Within r²SCAN+SOC, D022 VPt3 (I4/mmm) (+1.5% uniaxial strain along [110]) is found to have a net spin moment of 0.3 Bohr magnetons per atom. Experimentally, unstrained VPt3 (I4/mmm) has a saturation moment per atom of 0.025 μB (4.2 K, high-field magnetization to 150 kOe). Within PBEsol, MgMnAu3Sn (R3m) (remark: not the ground state) is found to have a net spin moment of 0.7 Bohr magnetons per atom. Within PBEsol, orthorhombic TaVAu₆ (Cmmm) is found to have a net spin moment of 0.3 Bohr magnetons per atom. Sc3MnPb2 (P-3m1) was studied in TM, where its net spin moment equals 0.4 Bohr magnetons per atom. monoclinic V₄I₅Br₃ (Cm) was studied in r²SCAN+D3(BJ) (remark: not the ground state), where its net spin moment equals 1.0 Bohr magnetons per atom. Within TASK, trigonal IrRh₅Ni₃ (P31m) is found to have a net spin moment of 0.5 Bohr magnetons per atom. cubic MnAl (Pm-3m) ((110) biaxial strain, ε = -1.6%) was studied in LDA, where its net spin moment equals 0.9 Bohr magnetons per atom. Within HSE06, Heusler MnCo₂Si (Fm-3m) ((110) biaxial strain, ε = +1.5%) is found to have a net spin moment of 1.3 Bohr magnetons per atom. In the lab, unstrained MnCo2Si (Heusler L2_1, Fm-3m) shows a saturation moment per atom of 1.25 μB (low temperature magnetometry).